Computed values

Compound; Symmetry; System; lab value; Theory; Result
MgZn₂O₃; #146; -; MgZn2O3 (alloy, P63mc): band gap = 3.99 eV (film, optical transmission); HSE06@PBE; "calculated max. energy gap near E_F 3.323 eV; calculated highest occupied to lowest unoccupied eigenvalue gap 3.323 eV"
ordered Ge₁.₅Si₁.₅N₄; #9; C_N (site 5 of 8), site fraction 1/16; -; HSE06@PBE; "calculated max. energy gap near E_F 2.205 eV; calculated highest occupied to lowest unoccupied eigenvalue gap 2.126 eV; net μ_spin per cell 1 μB; maximum site-projected spin moment 0.243 μB"
Hf₂SnSiO₈; #119; V_Hf⁰ (4-fold site), periodic cell with 24 atoms; -; r2SCAN; "calculated max. energy gap near E_F 2.745 eV; calculated highest occupied to lowest unoccupied eigenvalue gap 0.000 eV"
anatase hafnium oxide; -; Hfᵢ⁰, periodic cell with 30 atoms; undoped HfO2 (phase not stated): band gap = 5.68 eV (approximate value); HSE06@PBE; "calculated max. energy gap near E_F 4.489 eV; calculated highest occupied to lowest unoccupied eigenvalue gap 1.475 eV"